According to PBE0@PBE, ZB InP has a calculated minimum direct energy gap of 1.761 eV. Experimentally, it has a band gap of 1.34 eV (zincblende, 298 K, direct).
At the PBE level, the (110) facet of galena (PbS) (12.7 Å thick layer) shows a calculated minimum direct energy gap of 1.201 eV. Measurements on bulk PbS (rocksalt, Fm-3m) find a smallest direct gap of 0.41 eV (300 K).
According to SCC-DFTB+LJ (tight binding), the (10-10) facet of lonsdaleite (C) (d_slab = 10.8 Å, hydrogen termination) has a calculated minimum direct energy gap of 6.938 eV. Experimentally, bulk C (diamond) has a smallest direct gap of 7.3 eV (E0' transition).
According to HSE06@PBE, the (11-20) trigonal K2PdC2 surface in P-3m1, no. 164 (10.4 Å thick layer) has a calculated minimum direct energy gap of 2.145 eV. Experimentally, bulk K2PdC2 (P-3m1) has a smallest direct gap of 2.55 eV (powder, diffuse reflectance).
At the HSE06@PBE level, orthorhombic Na2S in Pnma, no. 62 shows a calculated minimum direct energy gap of 3.244 eV.
According to PBE+D3(BJ), tetragonal Rb5H4Cl in I4/mmm, no. 139 has a calculated minimum direct energy gap of 2.882 eV.
At the PBE level, Li2ClBr in P3m1 shows a calculated minimum direct energy gap of 5.218 eV.
According to HSE06@PBE, a 2D slab of rhombohedral BiSbSeTe2 in R3m, no. 160 (3-layer slab) has a calculated minimum direct energy gap of 0.511 eV.
At the HSE06@PBE level, a (010) surface slab of K2Au2GeSe4 (slab thickness of about 10 Å, indexed in the ordered cell, Se atoms nearest the surface replaced with Te) shows a calculated minimum direct energy gap of 2.067 eV.
According to HSEsol, GaAlAsSb in P3m1 has a calculated minimum direct energy gap of 0.781 eV.
At the PBEsol level, the (010) orthorhombic TiSiO4 surface in Cmmm, no. 65 (9.5 Å thick layer) shows a calculated minimum direct energy gap of 0.578 eV.
At the HSE06 level, rhombohedral Sb2Se3 shows a calculated minimum direct energy gap of 0.280 eV. Experiment gives Sb2Se3 (orthorhombic, Pnma) a smallest direct gap of 1.17 eV (298 K).
According to r²SCAN+D3(BJ), a 2D slab of beta-GaSe (2-layer slab) has a calculated minimum direct energy gap of 2.140 eV. Experiment gives bulk GaSe (P63/mmc) a smallest direct gap of 1.97 eV (powder, diffuse reflectance).
According to HSE06@PBE, MgGeSi2O6 in R3 has a calculated minimum direct energy gap of 4.601 eV.
At the HSE06@PBE level, the (10-10) rhombohedral GaF3 surface (5.7 Å thick layer) shows a calculated minimum direct energy gap of 6.009 eV. When bulk GaF3 (rhombohedral, R-3c) is measured, the band gap is 9.6 eV.
At the r²SCAN level, the (11-20) rhombohedral Al5P2As3 surface in R3m, no. 160 (5.9 Å thick layer) shows a calculated minimum direct energy gap of 0.655 eV.
According to HSEsol, the (100) monoclinic MgZn4O5 surface in C2/m, no. 12 (4.3 Å thick layer) has a calculated minimum direct energy gap of 1.142 eV. As measured, Zn0.8Mg0.2O (alloy, Fm-3m) has a smallest direct gap of 4.73 eV (film, abstract says band gap).
At the HSE06 level, the (11-20) trigonal TiSiC2 surface in P3m1, no. 156 (9.7 Å thick layer) shows a calculated minimum direct energy gap of 1.731 eV.
At the HSE06@PBE level, a 2D slab of monoclinic W2S3Se in Cm, no. 8 (1 layer thick) shows a calculated minimum direct energy gap of 2.367 eV.
According to HSE06@PBE, a (110) film of CdSe (about 9 Å thick) has a calculated minimum direct energy gap of 2.155 eV.
At the PBEsol level, the (010) orthorhombic KLiAu2S2 surface in Amm2, no. 38 (14.7 Å thick layer) (remark: doubtful: the cells may differ in a second way, such as a distortion that only some of them made, so their differences needn't come from the stated change) shows a calculated minimum direct energy gap of 1.556 eV.
According to HSE06@PBE, monoclinic Ga3Al2P4As in Cm, no. 8 has a calculated minimum direct energy gap of 2.576 eV.
At the LDA level, the (010) PbCl2-type BaCl2 surface (9.4 Å thick layer) shows a calculated minimum direct energy gap of 4.812 eV.
At the PBEsol level, the (010) monoclinic RbInBr4 surface in P2_1/c, no. 14 (3.6 Å thick layer) shows a calculated minimum direct energy gap of 2.492 eV.